Relaxed structures from a DFT study of interstitial Pt in BaTiO3 (P4mm)

They can include metastable forms and reference structures, such as a clean host or a free molecule. Learned potentials proposed many of the starting structures, and made any amorphous part.

A periodic cell (Ba12O36PtTi12, charge +4, atomic moments summing to 1.8 μB), relaxed in r2SCAN with forces of up to 0.32 eV/Å left:
61
Lattice="-3.972 -7.944 -4.1134 3.972 -7.944 4.1134 -7.944 3.972 4.1134" pbc="T T T"
Ti -6.078 -5.831 -2.133
O -1.981 -11.912 -2.026
O -3.94 -9.888 -1.978
O -5.894 -7.943 -1.962
Pt -3.95 -7.946 -2.009
O -2.006 -7.944 -1.962
O -7.925 -5.971 -2.01
O -1.993 -3.978 -2.016
O -3.958 -6.003 -1.948
Ba -3.944 -11.876 -0.006
Ba -7.895 -7.945 -0.026
Ba -7.959 -3.956 -0.031
Ba -3.956 -4 -0.001
O -5.901 -9.894 0.084
O -5.936 -5.962 0.143
O -9.927 -5.943 0.134
O -5.923 -2.001 0.118
O -1.944 -1.966 0.149
O -1.951 -13.918 0.17
O -1.974 -9.92 0.168
O -1.969 -5.954 0.154
Ba -3.925 -7.908 0.684
Ti -5.939 -9.917 1.928
Ti -9.779 -6.086 1.945
Ti -5.941 -1.953 1.939
Ti -1.914 -9.942 2.009
Ti -5.931 -5.863 2
Ti -1.861 -5.945 2.008
Ti -2.089 -2.108 1.967
Ti -9.793 -1.86 1.97
O -1.956 -11.923 2.139
O 0.025 -9.973 2.114
O -7.944 -5.955 2.111
O 0.034 -5.913 2.096
O -5.974 -3.959 2.115
O -1.938 -3.953 2.12
O -7.937 -1.971 2.091
O -3.947 -1.991 2.099
O -5.921 -0.006 2.075
O -3.959 -9.973 2.177
O -5.991 -7.985 2.172
O -1.887 -7.935 2.197
O -3.982 -5.89 2.193
Ba -3.966 -3.973 4.039
Ba -7.937 -7.991 4.065
Ba -3.942 -7.936 4.115
Ba 0.056 -7.948 4.069
Ba -7.961 -3.96 4.091
Ba -7.924 0.046 4.063
O -6.001 -5.977 4.183
O -1.92 -5.959 4.172
O -5.972 -1.949 4.159
O -5.984 -9.968 4.276
Ti -6.005 -5.961 5.986
Ti -1.975 -5.985 5.987
Ti -5.958 -1.977 5.962
O -3.958 -6.024 6.091
O -6.017 -3.974 6.089
O -1.932 -3.998 6.124
O -3.99 -1.956 6.105
Ba -3.981 -3.987 7.602

A periodic cell (Ba12O36PtTi12, charge +2), relaxed in r2SCAN with forces of up to 0.22 eV/Å left:
61
Lattice="-3.972 -7.944 -4.1134 3.972 -7.944 4.1134 -7.944 3.972 4.1134" pbc="T T T"
Ti -6.028 -5.896 -2.187
O -1.985 -11.895 -2.04
O -3.953 -9.966 -2.006
O -5.983 -7.945 -1.991
Pt -3.961 -7.942 -2.041
O -1.938 -7.944 -1.982
O -7.923 -5.969 -2.026
O -3.973 -5.919 -1.974
O -1.999 -3.989 -2.03
Ba -3.959 -11.866 -0.013
Ba -7.906 -7.946 -0.034
Ba -0.047 -7.938 -0.011
Ba -7.958 -3.978 -0.038
Ba -3.977 -4.017 0.002
O -1.975 -13.904 0.107
O -5.913 -9.891 0.117
O -9.927 -5.953 0.084
O -5.936 -2.014 0.126
O -1.973 -1.987 0.099
O -1.985 -9.928 0.188
O -5.953 -5.962 0.181
O -1.984 -5.954 0.177
Ba -3.948 -7.918 0.63
Ti -5.965 -9.933 1.945
Ti -9.87 -6.031 1.906
Ti -2.053 -2.048 1.933
Ti -9.88 -1.937 1.929
O -5.911 -11.927 2.023
Ti -1.946 -9.962 2.018
O 1.911 -7.937 1.983
Ti -5.996 -5.91 2.016
Ti -1.934 -5.926 2.019
Ti -5.969 -1.99 1.955
O -1.977 -11.944 2.131
O 0.013 -9.983 2.123
O -7.967 -5.953 2.108
O 0.023 -5.907 2.098
O -5.985 -3.956 2.139
O -1.962 -3.945 2.122
O -7.957 -1.969 2.083
O -3.952 -1.997 2.096
O -5.93 -0.002 2.077
O -3.962 -9.97 2.192
O -5.998 -7.951 2.19
O -1.904 -7.943 2.204
O -3.962 -5.894 2.206
Ba -3.976 -3.966 4.046
Ba -7.97 -7.977 4.062
Ba 0.037 -7.958 4.071
Ba -3.959 -7.946 4.125
Ba -7.958 0.027 4.053
O -5.993 -9.961 4.228
O -6.015 -5.976 4.193
O -1.925 -5.955 4.185
O -5.987 -1.945 4.164
Ti -6.017 -5.997 6.007
Ti -1.961 -6.003 6.007
Ti -6.004 -1.967 5.985
O -3.968 -6.029 6.095
O -3.988 -1.945 6.114
Ba -4.003 -3.995 7.628

A periodic cell (Ba12O36PtTi12, charge +3, atomic moments summing to 0.9 μB), relaxed in r2SCAN with forces of up to 0.30 eV/Å left:
61
Lattice="-3.972 -7.944 -4.1134 3.972 -7.944 4.1134 -7.944 3.972 4.1134" pbc="T T T"
Ti -6.071 -5.891 -2.175
O -1.988 -11.889 -2.028
O -3.941 -9.876 -1.99
O -5.978 -7.943 -1.983
Pt -3.957 -7.948 -2.012
O -1.937 -7.947 -1.959
O -7.925 -5.965 -2.023
O -3.962 -6.019 -1.959
O -1.994 -3.999 -2.021
Ba -3.946 -11.866 -0.011
Ba -7.884 -7.939 -0.025
Ba -0.022 -7.935 -0.008
Ba -7.95 -3.968 -0.035
Ba -3.955 -4.011 -0.006
O -1.953 -13.901 0.125
O -5.895 -9.896 0.104
O -9.921 -5.95 0.109
O -5.924 -2.01 0.123
O -1.947 -1.981 0.121
O -1.975 -9.932 0.191
O -5.929 -5.956 0.168
O -1.972 -5.946 0.173
Ba -3.917 -7.91 0.657
Ti -5.937 -9.911 1.936
Ti -9.784 -6.028 1.926
Ti -2.091 -2.056 1.944
Ti -5.943 -1.958 1.946
Ti -9.796 -1.915 1.946
Ti -1.921 -9.964 2.018
Ti -5.934 -5.869 2.004
Ti -1.874 -5.929 2.018
O -1.95 -11.95 2.139
O 0.028 -9.979 2.125
O -7.94 -5.96 2.114
O 0.031 -5.906 2.101
O -5.974 -3.955 2.134
O -1.941 -3.933 2.125
O -7.933 -1.968 2.089
O -3.952 -2 2.095
O -5.917 -0.008 2.075
O -3.954 -9.974 2.185
O -5.978 -7.979 2.181
O -1.89 -7.937 2.204
O -3.973 -5.889 2.202
Ba -3.963 -3.964 4.046
Ba -7.94 -7.975 4.065
Ba 0.055 -7.95 4.066
Ba -3.945 -7.935 4.125
Ba -7.931 0.038 4.06
O -5.998 -5.978 4.195
O -1.921 -5.955 4.179
O -5.971 -1.94 4.168
O -5.983 -9.963 4.253
Ti -6.005 -5.977 6.001
Ti -1.97 -5.983 5.997
Ti -5.965 -1.956 5.98
O -3.956 -6.026 6.102
O -6.019 -3.971 6.097
O -1.932 -3.998 6.131
O -3.988 -1.946 6.111
Ba -3.983 -3.985 7.609

A periodic cell (Ba26O78PtTi26, charge +4, atomic moments summing to 1.8 μB), relaxed in r2SCAN with forces of up to 0.20 eV/Å left:
131
Lattice="11.9159 3.972 0 0 11.9159 -4.1134 3.972 0 12.3402" pbc="T T T"
Ti 6.025 9.949 -2.167
Ti 9.961 9.892 -2.178
Ti 2.133 9.798 -2.13
Ti 9.798 13.763 -2.146
O 1.98 7.957 -1.995
O 5.955 7.968 -2.014
O 11.919 9.942 -2.011
O 3.968 9.954 -1.999
O 7.947 9.96 -2.019
O 1.946 11.924 -1.954
O 5.954 11.937 -2.01
O 9.943 11.929 -2.002
O 7.949 13.912 -2.007
O 11.912 13.954 -1.96
Ba 3.999 3.995 -0.075
Ba 7.943 3.978 -0.073
Ba 11.918 7.946 -0.063
Ba 7.922 7.964 -0.065
Ba 4.004 7.929 -0.019
Ba 3.989 11.919 0.018
Ba 7.922 11.901 -0.013
Ba 11.917 11.923 0.003
O 5.958 1.987 0.113
O 9.952 5.945 0.138
O 1.987 5.954 0.111
O 5.969 5.952 0.099
O 1.977 9.942 0.131
O 5.959 9.93 0.102
O 9.936 9.929 0.102
O 9.937 13.911 0.128
O 1.974 1.977 0.158
Ti 5.961 1.99 1.942
Ti 5.898 5.95 1.939
Ti 1.962 5.999 1.941
Ti 5.986 9.909 1.944
Ti 9.925 9.975 1.934
Ti 2.122 2.134 1.973
Ti 9.789 6.1 1.96
Ti 2.045 9.892 1.999
Ti 9.889 13.886 1.998
O 3.974 1.983 2.111
O 1.981 3.968 2.114
O 5.969 3.961 2.097
O 9.977 3.976 2.144
Pt 11.92 3.977 2.096
O 3.981 5.934 2.085
O 7.957 5.942 2.098
O 11.923 5.916 2.147
O 2.004 7.922 2.096
O 5.97 7.923 2.081
O 9.945 7.937 2.105
O 3.974 9.899 2.099
O 7.952 9.912 2.08
O 11.924 9.921 2.09
O 5.951 11.91 2.084
O 9.915 11.889 2.098
O 7.936 13.876 2.097
O 2.044 11.917 2.189
O 11.905 13.838 2.176
Ba 3.99 11.917 4.011
Ba 4.002 3.995 4.102
Ba 7.949 3.985 4.123
Ba 3.995 7.919 4.073
Ba 7.936 7.948 4.08
Ba 11.917 7.958 4.125
Ba 7.942 11.904 4.068
Ba 11.898 11.899 4.073
O 1.981 1.989 4.247
O 5.965 1.993 4.218
O 5.97 5.96 4.213
O 9.943 5.955 4.244
O 5.984 9.905 4.162
O 9.926 9.925 4.214
O 13.908 9.931 4.216
O 9.909 13.882 4.222
O 13.896 13.855 4.171
Ba 11.928 3.988 4.796
Ti 5.997 9.881 5.982
Ti 13.906 9.94 6.048
Ti 9.928 9.959 6.045
Ti 13.866 13.848 5.986
Ti 9.921 13.908 6.049
Ti 5.983 1.989 6.055
Ti 5.959 5.957 6.051
Ti 9.891 6.046 6.112
Ti 13.968 6.03 6.115
O 3.978 9.88 6.11
O 6.012 11.934 6.107
O 3.977 2.016 6.215
O 5.975 3.987 6.197
O 3.981 5.98 6.204
O 7.939 5.982 6.219
O 5.976 7.96 6.201
O 9.906 7.958 6.217
O 13.923 7.968 6.214
O 7.939 9.929 6.198
O 11.913 9.93 6.201
O 9.916 11.918 6.211
O 13.889 11.922 6.207
O 11.92 13.889 6.195
O 9.872 3.945 6.295
O 11.895 6.028 6.298
Ba 3.972 11.92 7.603
Ba 3.991 4.002 8.175
Ba 7.961 4.001 8.182
Ba 3.979 7.949 8.155
Ba 7.957 7.952 8.177
Ba 11.902 7.979 8.181
Ba 7.94 11.914 8.154
Ba 11.9 11.9 8.152
O 5.99 2.02 8.278
Ba 11.9 3.982 8.267
O 5.961 5.979 8.341
O 9.913 5.989 8.333
O 13.898 6.013 8.286
O 13.91 9.949 8.338
O 9.922 9.95 8.34
O 5.937 9.957 8.389
O 13.92 13.921 8.376
Ti 6.004 2.013 10.09
Ti 13.87 5.997 10.1
O 3.978 2.056 10.226
O 13.852 3.982 10.216
Ti 5.966 5.92 10.168
Ti 9.916 5.988 10.167
O 7.942 2.012 10.319
O 5.972 3.988 10.314
O 9.944 3.982 10.314
O 7.943 5.979 10.328
O 11.926 5.989 10.306
O 13.893 7.964 10.318

A periodic cell (Ba26O78PtTi26, charge +2), relaxed in r2SCAN with forces of up to 0.11 eV/Å left:
131
Lattice="11.9159 3.972 0 0 11.9159 -4.1134 3.972 0 12.3402" pbc="T T T"
Ti 2.055 9.864 -2.162
Ti 9.936 9.918 -2.158
Ti 9.856 13.825 -2.175
Ti 5.977 9.943 -2.142
O 1.982 7.965 -1.992
O 5.949 7.962 -1.991
O 3.953 9.939 -1.994
O 11.915 9.947 -1.997
O 7.94 9.954 -2.001
O 2.026 11.923 -1.964
O 5.944 11.929 -1.991
O 9.928 11.934 -1.999
O 7.953 13.897 -2.009
O 11.91 13.868 -1.968
Ba 7.946 3.972 -0.052
Ba 3.983 3.986 -0.046
Ba 3.976 7.943 -0.014
Ba 11.916 7.937 -0.049
Ba 7.922 7.958 -0.041
Ba 3.953 11.915 0.014
Ba 7.929 11.912 -0.012
Ba 11.909 11.937 0.008
O 1.98 1.983 0.118
O 5.953 1.983 0.122
O 1.98 5.954 0.12
O 5.963 5.952 0.112
O 9.937 5.953 0.101
O 5.949 9.93 0.114
O 9.931 9.93 0.116
O 1.975 9.932 0.183
O 9.928 13.904 0.179
Ti 2.05 2.062 1.94
Ti 9.85 6.028 1.929
Ti 9.926 9.942 1.95
Ti 5.95 1.984 1.957
Ti 5.922 5.947 1.953
Ti 1.966 5.966 1.954
Ti 2.025 9.878 2.024
Ti 5.97 9.915 1.958
Ti 9.88 13.864 2.018
O 3.962 1.993 2.11
O 1.987 3.956 2.113
O 5.969 3.962 2.11
O 9.894 3.972 2.138
Pt 11.918 3.976 2.095
O 3.978 5.933 2.1
O 7.962 5.949 2.1
O 11.917 6 2.138
O 1.999 7.909 2.124
O 5.965 7.922 2.096
O 9.929 7.925 2.104
O 3.982 9.896 2.128
O 7.949 9.91 2.094
O 11.917 9.908 2.107
O 5.95 11.909 2.103
O 9.913 11.885 2.126
O 7.931 13.878 2.123
O 2.035 11.914 2.214
O 11.908 13.839 2.205
Ba 3.984 11.911 4.036
Ba 3.984 3.976 4.099
Ba 7.96 3.973 4.12
Ba 3.984 7.912 4.085
Ba 7.951 7.929 4.078
Ba 11.91 7.924 4.123
Ba 7.937 11.896 4.084
Ba 11.894 11.884 4.089
O 5.957 1.989 4.229
O 5.969 5.954 4.225
O 5.986 9.896 4.176
O 9.925 9.911 4.233
O 13.9 9.914 4.23
O 13.891 13.849 4.198
O 9.904 13.878 4.241
O 1.98 1.989 4.296
O 9.933 5.954 4.297
Ba 11.914 3.975 4.763
Ti 5.995 9.871 6.001
Ti 13.86 13.84 6.016
Ti 5.962 1.985 6.072
Ti 5.949 5.943 6.064
Ti 9.879 6.015 6.137
Ti 13.941 6.014 6.137
O 3.976 9.869 6.12
Ti 9.927 9.937 6.066
Ti 13.897 9.922 6.063
O 6.013 11.927 6.116
Ti 9.911 13.896 6.068
O 3.986 2.01 6.243
O 5.968 3.985 6.216
O 3.977 5.976 6.217
O 7.931 5.981 6.247
O 5.973 7.948 6.207
O 13.92 7.969 6.245
O 7.939 9.92 6.21
O 11.911 9.925 6.224
O 9.912 11.912 6.229
O 13.883 11.911 6.217
O 11.912 13.883 6.208
O 9.873 3.963 6.323
O 11.911 6.018 6.323
O 9.907 7.96 6.252
Ba 3.971 11.914 7.63
Ba 3.987 4.001 8.199
Ba 7.942 3.992 8.204
Ba 3.973 7.954 8.177
Ba 7.94 7.952 8.207
Ba 11.894 7.973 8.208
Ba 7.927 11.913 8.179
Ba 11.892 11.9 8.184
O 5.984 2.016 8.297
Ba 11.895 3.974 8.276
O 13.896 6.011 8.315
O 5.946 9.941 8.35
O 13.905 13.904 8.338
O 5.953 5.98 8.354
O 9.906 5.986 8.362
O 9.914 9.944 8.36
O 13.902 9.949 8.353
Ti 5.99 2.017 10.114
Ti 13.858 6.001 10.132
O 3.979 2.053 10.239
O 13.845 3.98 10.228
Ti 5.949 5.947 10.186
Ti 9.905 5.976 10.196
O 7.942 2.008 10.333
O 5.97 3.99 10.325
O 9.936 3.978 10.335
O 7.938 5.976 10.348
O 11.916 5.989 10.322
O 13.888 7.967 10.332

A periodic cell (Ba26O78PtTi26, charge +3, atomic moments summing to 0.9 μB), relaxed in r2SCAN with forces of up to 0.16 eV/Å left:
131
Lattice="11.9159 3.972 0 0 11.9159 -4.1134 3.972 0 12.3402" pbc="T T T"
Ti 9.961 9.914 -2.165
Ti 6.02 9.951 -2.155
Ti 9.804 13.814 -2.163
Ti 2.128 9.855 -2.147
O 1.979 7.973 -1.989
O 5.957 7.971 -2.002
O 3.971 9.946 -1.997
O 11.919 9.946 -2.001
O 7.947 9.965 -2.009
O 2.022 11.924 -1.955
O 5.951 11.937 -2
O 9.944 11.944 -1.995
O 7.946 13.901 -2.008
O 11.911 13.955 -1.959
Ba 3.993 3.995 -0.065
Ba 7.949 3.979 -0.067
Ba 11.919 7.946 -0.053
Ba 7.925 7.964 -0.053
Ba 3.99 7.941 -0.014
Ba 3.973 11.918 0.022
Ba 7.928 11.906 -0.007
Ba 11.917 11.93 0.005
O 1.979 1.987 0.135
O 5.958 1.986 0.117
O 1.986 5.953 0.119
O 5.964 5.954 0.104
O 9.949 5.955 0.117
O 5.956 9.931 0.11
O 9.936 9.929 0.111
O 1.975 9.933 0.161
O 9.937 13.899 0.16
Ti 5.961 1.989 1.947
Ti 5.899 5.95 1.943
Ti 9.794 6.042 1.942
Ti 9.926 9.954 1.945
Ti 2.12 2.078 1.952
Ti 1.96 5.978 1.951
Ti 2.036 9.883 2.012
Ti 5.978 9.914 1.953
Ti 9.887 13.877 2.012
O 3.979 1.99 2.11
O 1.982 3.948 2.117
O 5.972 3.959 2.103
O 9.9 3.971 2.144
Pt 11.919 3.974 2.095
O 3.981 5.928 2.094
O 7.953 5.948 2.096
O 11.925 5.909 2.147
O 2.004 7.911 2.113
O 5.966 7.92 2.088
O 9.947 7.915 2.108
O 3.978 9.897 2.115
O 7.953 9.904 2.088
O 11.924 9.913 2.099
O 5.953 11.907 2.098
O 9.916 11.877 2.117
O 7.934 13.874 2.113
O 2.042 11.917 2.206
O 11.908 13.834 2.193
Ba 3.989 11.915 4.027
Ba 3.997 3.984 4.104
Ba 7.964 3.981 4.126
Ba 3.992 7.916 4.081
Ba 7.945 7.937 4.08
Ba 11.919 7.94 4.121
Ba 7.941 11.899 4.077
Ba 11.9 11.889 4.084
O 5.965 1.993 4.227
O 5.971 5.955 4.218
O 5.989 9.899 4.169
O 9.929 9.914 4.223
O 13.909 9.92 4.222
O 9.909 13.878 4.234
O 13.896 13.85 4.185
O 1.981 1.995 4.279
O 9.944 5.959 4.275
Ba 11.925 3.982 4.792
Ti 6 9.878 5.991
Ti 13.867 13.844 6.002
Ti 5.979 1.99 6.064
Ti 5.96 5.953 6.055
Ti 9.892 6.037 6.124
Ti 13.962 6.026 6.129
O 3.98 9.875 6.116
Ti 9.931 9.948 6.055
Ti 13.906 9.932 6.055
O 6.018 11.932 6.108
Ti 9.922 13.903 6.059
O 3.981 2.014 6.231
O 5.973 3.986 6.21
O 3.982 5.98 6.212
O 7.936 5.98 6.234
O 5.978 7.955 6.202
O 9.909 7.958 6.237
O 13.924 7.973 6.234
O 7.942 9.924 6.204
O 11.915 9.926 6.211
O 9.917 11.914 6.218
O 13.889 11.917 6.21
O 11.919 13.888 6.203
O 9.873 3.946 6.314
O 11.9 6.026 6.314
Ba 3.975 11.92 7.61
Ba 3.99 4.004 8.187
Ba 7.959 4 8.194
Ba 3.981 7.954 8.167
Ba 7.953 7.954 8.189
Ba 11.906 7.978 8.195
Ba 7.933 11.914 8.162
Ba 11.901 11.901 8.162
O 5.99 2.022 8.287
Ba 11.901 3.981 8.275
O 9.911 5.991 8.348
O 13.899 6.017 8.305
O 9.924 9.95 8.35
O 13.911 9.956 8.349
O 5.959 5.984 8.35
O 5.943 9.946 8.369
O 13.916 13.907 8.356
Ti 6.003 2.021 10.101
Ti 13.869 6.005 10.12
O 3.982 2.061 10.234
O 13.851 3.982 10.223
Ti 5.964 5.944 10.178
Ti 9.918 5.987 10.18
O 7.945 2.012 10.326
O 5.973 3.994 10.316
O 9.941 3.983 10.323
O 7.942 5.985 10.339
O 11.924 5.992 10.317
O 13.893 7.973 10.325

A periodic cell (Ba12O36PtTi12, charge +4, net moment 2 μB), relaxed in HSE06 with forces of up to 0.12 eV/Å left:
61
Lattice="-3.972 -7.944 -4.1134 3.972 -7.944 4.1134 -7.944 3.972 4.1134" pbc="T T T"
Ti -6.094 -5.816 -2.168
O -1.986 -11.909 -2.024
O -3.942 -9.855 -1.977
O -5.861 -7.944 -1.965
Pt -3.948 -7.946 -2
O -7.915 -5.976 -2.011
O -1.995 -3.981 -2.014
O -2.04 -7.945 -1.95
O -3.955 -6.037 -1.94
Ba -7.96 -3.949 -0.056
Ba -3.953 -11.864 -0.013
Ba -7.885 -7.946 -0.032
Ba -3.962 -4.007 -0.014
O -5.904 -9.898 0.111
O -5.922 -2.002 0.145
O -1.959 -13.905 0.182
O -1.968 -9.923 0.198
O -9.914 -5.954 0.154
O -5.943 -5.954 0.178
O -1.962 -5.95 0.19
O -1.953 -1.98 0.168
Ba -3.928 -7.894 0.699
Ti -5.94 -9.913 1.906
Ti -9.762 -6.104 1.92
Ti -2.108 -2.129 1.941
Ti -5.942 -1.94 1.917
Ti -9.776 -1.84 1.943
Ti -1.913 -9.946 1.981
Ti -1.837 -5.945 1.989
Ti -5.933 -5.834 1.98
O -1.95 -11.928 2.139
O 0.027 -9.973 2.12
O -7.954 -5.951 2.123
O 0.031 -5.914 2.102
O -5.98 -3.959 2.124
O -1.936 -3.951 2.126
O -7.939 -1.973 2.096
O -3.943 -1.991 2.102
O -5.917 -0.013 2.072
O -3.955 -9.967 2.17
O -5.986 -8.013 2.167
O -1.895 -7.935 2.192
O -4.005 -5.895 2.197
Ba -7.927 -7.993 4.037
Ba 0.05 -7.947 4.046
Ba -3.968 -3.98 4.022
Ba -7.915 0.05 4.04
Ba -3.944 -7.923 4.106
Ba -7.956 -3.959 4.087
O -6.011 -5.979 4.211
O -1.917 -5.96 4.191
O -5.974 -1.946 4.189
O -5.976 -9.964 4.3
Ti -5.952 -1.979 5.949
Ti -6.022 -5.959 5.971
Ti -1.981 -5.981 5.963
O -3.946 -6.014 6.1
O -6.005 -3.977 6.101
O -1.943 -4.01 6.138
O -3.999 -1.976 6.118
Ba -3.977 -3.994 7.601

A periodic cell (Ba12O36PtTi12, charge +3, net moment 1 μB), relaxed in HSE06:
61
Lattice="-3.972 -7.944 -4.1134 3.972 -7.944 4.1134 -7.944 3.972 4.1134" pbc="T T T"
Ti -6.084 -5.88 -2.201
O -1.988 -11.888 -2.027
O -3.942 -9.856 -1.988
O -5.961 -7.943 -1.985
Pt -3.954 -7.947 -2.015
O -1.949 -7.944 -1.958
O -7.915 -5.967 -2.023
O -3.957 -6.037 -1.954
O -1.993 -4.003 -2.022
Ba -7.95 -3.965 -0.058
Ba -3.953 -11.852 -0.021
Ba -7.874 -7.942 -0.035
Ba -0.025 -7.931 -0.017
Ba -3.955 -4.022 -0.022
O -1.967 -13.891 0.144
O -5.902 -9.899 0.14
O -9.902 -5.961 0.127
O -5.921 -2.013 0.148
O -1.962 -1.994 0.14
O -1.968 -9.935 0.217
O -5.937 -5.951 0.205
O -1.964 -5.939 0.213
Ba -3.918 -7.901 0.671
Ti -5.941 -9.908 1.925
Ti -9.77 -6.042 1.899
Ti -2.101 -2.065 1.92
Ti -5.943 -1.95 1.923
Ti -9.787 -1.908 1.914
Ti -1.922 -9.971 1.994
Ti -1.857 -5.921 2.004
Ti -5.933 -5.847 1.994
O -1.946 -11.95 2.14
O 0.03 -9.98 2.128
O -7.949 -5.959 2.122
O 0.033 -5.905 2.108
O -5.976 -3.957 2.143
O -1.938 -3.929 2.134
O -7.936 -1.969 2.088
O -3.947 -2 2.1
O -5.915 -0.013 2.071
O -3.947 -9.969 2.18
O -5.974 -7.997 2.178
O -1.896 -7.934 2.2
O -3.988 -5.894 2.208
Ba -7.937 -7.985 4.044
Ba 0.049 -7.948 4.042
Ba -3.966 -3.967 4.035
Ba -7.926 0.045 4.041
Ba -3.943 -7.926 4.111
O -6.009 -5.983 4.219
O -1.919 -5.953 4.199
O -5.975 -1.938 4.196
O -5.969 -9.96 4.265
Ti -6.022 -5.98 5.985
Ti -1.978 -5.98 5.976
Ti -5.963 -1.955 5.965
O -3.944 -6.019 6.109
O -6.01 -3.975 6.106
O -1.941 -4.008 6.146
O -3.993 -1.962 6.128
Ba -3.987 -3.993 7.61

A periodic cell (Ba12O36PtTi12, charge +2), relaxed in HSE06 with forces of up to 0.16 eV/Å left:
61
Lattice="-3.972 -7.944 -4.1134 3.972 -7.944 4.1134 -7.944 3.972 4.1134" pbc="T T T"
Ti -6.035 -5.892 -2.211
O -1.982 -11.893 -2.036
O -3.949 -9.957 -2.005
O -5.976 -7.945 -1.993
Pt -3.96 -7.944 -2.038
O -1.948 -7.941 -1.979
O -7.917 -5.967 -2.022
O -3.968 -5.931 -1.97
O -1.995 -3.99 -2.027
Ba -7.965 -3.973 -0.057
Ba -3.966 -11.86 -0.026
Ba -0.049 -7.935 -0.021
Ba -3.98 -4.025 -0.013
O -1.982 -13.893 0.129
O -5.917 -9.894 0.147
O -9.915 -5.961 0.106
O -1.981 -1.998 0.124
O -1.981 -9.934 0.219
O -5.961 -5.957 0.214
O -1.977 -5.947 0.214
O -5.937 -2.018 0.151
Ba -3.949 -7.911 0.628
Ti -5.972 -9.934 1.926
Ti -9.866 -6.038 1.881
Ti -2.061 -2.054 1.911
Ti -5.973 -1.991 1.933
Ti -9.875 -1.929 1.899
O -5.919 -11.926 2.035
Ti -1.947 -9.967 1.997
O 1.922 -7.938 1.997
Ti -6.006 -5.903 1.997
Ti -1.926 -5.921 2.004
O -1.977 -11.946 2.136
O 0.017 -9.98 2.13
O -7.97 -5.952 2.118
O 0.028 -5.908 2.106
O -5.985 -3.955 2.144
O -1.961 -3.941 2.132
O -7.957 -1.97 2.084
O -3.946 -1.999 2.102
O -5.926 -0.001 2.073
O -3.957 -9.961 2.185
O -5.989 -7.954 2.181
O -1.915 -7.942 2.199
O -3.96 -5.902 2.204
Ba -7.961 -7.981 4.042
Ba 0.03 -7.957 4.05
Ba -3.984 -3.973 4.032
Ba -7.949 0.03 4.033
Ba -3.962 -7.938 4.116
Ba -3.934 -0.008 4.069
O -5.983 -9.953 4.247
O -6.022 -5.978 4.216
O -1.923 -5.956 4.21
O -5.989 -1.944 4.191
Ti -6.031 -5.998 5.986
Ti -1.965 -6.007 5.987
Ti -6.01 -1.969 5.966
O -3.961 -6.017 6.107
O -3.985 -1.959 6.13
Ba -4 -3.999 7.626

A periodic cell (Ba12O36PtTi12, charge +4, net moment 2 μB), relaxed in DD-RSH-CAM:
61
Lattice="-3.972 -7.944 -4.1134 3.972 -7.944 4.1134 -7.944 3.972 4.1134" pbc="T T T"
Ti -6.106 -5.796 -2.145
O -1.98 -11.907 -2.035
O -3.937 -9.85 -1.976
O -5.84 -7.943 -1.964
Pt -3.947 -7.946 -2
O -2.036 -7.944 -1.954
O -7.918 -5.967 -2.011
O -1.991 -3.984 -2.017
O -3.952 -6.051 -1.938
Ba -7.975 -3.941 -0.053
Ba -3.944 -11.859 -0.018
Ba -7.894 -7.944 -0.037
Ba -3.955 -4.004 -0.009
O -5.911 -9.901 0.103
O -5.92 -2.001 0.148
O -1.955 -13.903 0.22
O -1.96 -9.931 0.222
O -9.908 -5.961 0.153
O -5.948 -5.952 0.169
O -1.956 -5.945 0.212
O -1.956 -1.981 0.198
Ba -3.921 -7.893 0.7
Ti -5.941 -9.91 1.892
Ti -9.769 -6.091 1.907
Ti -5.938 -1.935 1.914
Ti -9.767 -1.849 1.937
Ti -1.908 -9.944 1.989
Ti -1.822 -5.945 2
Ti -5.939 -5.825 1.969
Ti -2.104 -2.147 1.96
O 0.033 -9.971 2.123
O -7.958 -5.954 2.114
O 0.039 -5.918 2.102
O -5.984 -3.96 2.115
O -1.937 -3.958 2.134
O -7.937 -1.966 2.089
O -3.941 -1.999 2.108
O -5.917 -0.011 2.062
O -1.953 -11.922 2.15
O -3.961 -9.97 2.162
O -5.995 -8.028 2.151
O -1.887 -7.932 2.197
O -4.025 -5.894 2.195
Ba -7.927 -7.993 4.03
Ba -3.98 -3.99 4.032
Ba -7.913 0.057 4.034
Ba -3.947 -7.922 4.096
Ba 0.056 -7.949 4.051
Ba -7.964 -3.963 4.079
O -6.02 -5.984 4.206
O -1.914 -5.961 4.188
O -5.977 -1.947 4.186
O -5.975 -9.952 4.307
Ti -5.951 -1.977 5.937
Ti -6.028 -5.964 5.959
Ti -1.983 -5.98 5.956
O -3.943 -6.017 6.094
O -6.008 -3.98 6.098
O -1.945 -4.011 6.129
O -4.004 -1.977 6.113
Ba -3.979 -3.997 7.6
